SrMnPdAs2 (space group P4/mmm); DFT (r2SCAN); mean atomic volume 21.3 A^3/atom
FeO₆Sr₂W (space group P2₁/c); r2SCAN+U; mean atomic volume 12.7 A^3/atom [measured: volume 12.57 Å³/atom (diffraction)]
B₂BeO₄ (space group R3̄); DFT (r2SCAN); mean atomic volume 7.1 A^3/atom
F₆Li₃Lu (space group P3̄1c); DFT (r2SCAN); mean atomic volume 12.1 A^3/atom
As₃Mn₄Ni₄Sn (space group Pm); DFT (r2SCAN); mean atomic volume 14.4 A^3/atom
CoMoO₆Ra₂ (space group Fm3̄m); r2SCAN+U; mean atomic volume 13.9 A^3/atom
AsCoNb (space group Pnma); DFT (PBE); mean atomic volume 14.1 A^3/atom
As₆Cl₈O₅ (space group P1); DFT (r2SCAN); mean atomic volume 25.3 A^3/atom